- Ag₂MnO₆S (R3, no. 146): r2SCAN crystal density 5.919 g/cm³, mean NN distance 1.834 angstrom, lattice parameter along the a axis 4.800 angstrom, unit-cell parameter c 16.82 angstrom, avg. NN distance at the S site (6 neighbors) 1.680 angstrom
- AgCuO₄S (I4̄, no. 82): HSE06 computed direct gap E_g,dir 2.618 eV, median of the energy distribution of optical transitions 11.61 eV
- As₄CdCuGe₂ (I4̄, no. 82): HSE06 (remark: doubtful: the average over energy may be far from the value at the Fermi level itself, and can even change the other way) D(E) averaged from about 0.2 eV below to about 0.2 eV above E_F 0.406 states/eV per atom
- Ga2In2P3As (I-4m2): PET-OMAD-S (machine-learned potential) configurational energy (Cmm2 ordering taken as zero) 11.91 meV per atom
- 1T-tantalum ditelluride (P3̄m1, no. 164): rVV10 formation energy per atom -0.23 eV/atom
- Ga₃SSe₂ (P3m1, no. 156), under biaxial strain of +1.5% in the (0001) plane: PBEsol+D3(BJ) computed direct gap E_g,dir 0.531 eV
- C₂Cr₂N₃Ti₃ (I4mm, no. 107), under an applied pressure of 4 GPa: PBEsol net spin moment 0.28 μB/atom
- TlGaSSe (P63mc): MACE-MPA-0+D3(BJ) (machine-learned potential) formation energy per atom -0.37 eV/atom
- Gd₂InPd₆ (P3̄m1, no. 164), uniaxially strained by -1.5% along [0001]: PBEsol lattice parameter along the a axis 5.693 angstrom, unit-cell parameter c 5.913 angstrom, crystal density 10.68 g/cm³, mean NN distance 2.665 angstrom, minimum first-shell distance around Gd 2.956 angstrom, distance from Gd to its farthest first-shell neighbor 3.472 angstrom
- Al₂Ga₃V₃ (Pmmm, no. 47): r2SCAN Debye temperature from elastic constants 472.4 K
- BC₂Fe₃Sc₆Zn₃ (C2/m, no. 12): r2SCAN formation energy per atom -0.33 eV/atom
- As₂La₂Pd (P6₃/mmc, no. 194), under biaxial strain of +2% in the (0001) plane: PBEsol computed energy band gap 0.00 eV
- HfS₆TiV (P3m1, no. 156): vdW-DF-C09 max. atomic spin moment m_s 1.073 μ_B
- Fe₇Pt (Cmmm, no. 65), +2% equibiaxial strain in (010), other strain components zero: PET-OMat-S (machine-learned potential) strain energy 12.07 meV per atom, average in-plane normal stress (+ tensile, − compressive) 7.483 GPa
- aluminum tetraoxycarbide (Cmc2₁, no. 36), uniaxially strained by +0.5% along [100]: HSE06 lattice parameter along the a axis 5.762 angstrom, unit-cell parameter b 8.534 angstrom, unit-cell parameter c 9.082 angstrom, crystal density 2.736 g/cm³, mean NN distance 1.801 angstrom, minimum first-shell distance around C 1.901 angstrom [expt.: Al4CO4 (Cmc21): a = 5.76, b = 8.537, c = 9.121 Å (diffraction, on the paper's own axes)]
- Ba₃CaS₄ (Pm3̄m, no. 221): r2SCAN configurational energy (P4/mmm ordering taken as zero) 17.85 meV per atom
- F₆HgTc (C2/m, no. 12), +3.38% shear, axes [001] and [010]: rev-vdW-DF2 (remark: doubtful: the average over energy may be far from the value at the Fermi level itself, and can even change the other way) D(E) averaged from about 0.2 eV below to about 0.2 eV above E_F 1.433 states/eV per atom
- chalcopyrite silver aluminum sulfide, +2% equibiaxial strain in (100), other strain components zero: SCAN computed energy band gap 2.28 eV [expt.: unstrained AgAlS2 (chalcopyrite, I-42d): band gap 3.13 eV]
- monoclinic CBr4 (C2/c): rev-vdW-DF2 hole eff. mass (directional harmonic avg.) 4.871 m0
- SrY2S3 (Immm): PET-OMat-S (machine-learned potential) V/N 22.9 Å³/atom
- C₅Si₃TaV (P3m1, no. 156): PBEsol+DMFT largest long-lived d-shell local moment in the paramagnetic state 0.184 μ_B, largest instantaneous d-shell magnetic moment 1.664 μ_B, quasi-particle mass in units of the bare band mass 1.115
- F₆GaIn (R3̄, no. 148): r2SCAN formation energy per atom -2.86 eV/atom
- Rb2Si2Se5 (C2/c): LDA computed direct gap E_g,dir 2.163 eV
- AlNi₄Ti₂Zn (P3̄m1, no. 164), uniaxially strained by -3.6% along [11̄00]: HSE06 D(E) averaged from about 0.2 eV below to about 0.2 eV above E_F 0.575 states/eV per atom, strain energy 7.922 meV per atom, stress along the uniaxial loading direction (positive for tension) -6.025 GPa
- AlC₂Hf₄Ru (P6̄m2, no. 187): PBEsol D(E) averaged from about 0.2 eV below to about 0.2 eV above E_F 0.528 states/eV per atom
- NSn₃V (C2/m, no. 12): r2SCAN (remark: doubtful: the cells may differ in a second way, such as a distortion that only some of them made, so their differences needn't come from the stated change) D(E) averaged from about 0.2 eV below to about 0.2 eV above E_F 0.516 states/eV per atom
- BaBiCuS₃ (P2₁/m, no. 11): r2SCAN lattice parameter along the a axis 8.713 angstrom, unit-cell parameter b 4.056 angstrom, unit-cell parameter c 8.875 angstrom, crystal density 5.533 g/cm³, mean NN distance 2.648 angstrom, lattice parameter β (conventional cell) 104.4 deg
- AlCu₃In₂Y₃ (Ama2, no. 40): MACE-MPA-0 (machine-learned potential) G_Hill 39.55 GPa, isotropic Young's modulus in the Voigt–Reuss–Hill (VRH) scheme 101.3 GPa, highest Gamma-point phonon wavenumber of the calculated cell 225.2 cm⁻¹, total energy minus that of the Amm2 configuration in which 67% of pairs are unlike 4.345 meV per atom, polycrystalline Poisson's ratio ν (Hill average) 0.281, longitudinal sound velocity v_l (polycrystalline) 4.516 km/s
- C₂₈H₁₆N₂ (C2/c, no. 15), under an applied pressure of 3 GPa: DD-RSH-CAM computed direct gap E_g,dir 2.960 eV
- MnSe₃V (P2₁/m, no. 11): rVV10 D(E) averaged from about 0.2 eV below to about 0.2 eV above E_F 0.560 states/eV per atom, max. atomic spin moment m_s 3.047 μ_B
- LaO₄W (C2/c, no. 15): PBEsol V/N 13.4 Å³/atom
- AuIr₃ (P4/mmm, no. 123): SCAN D(E) averaged from about 0.2 eV below to about 0.2 eV above E_F 0.745 states/eV per atom, average Fermi velocity 5.596 10⁵ m/s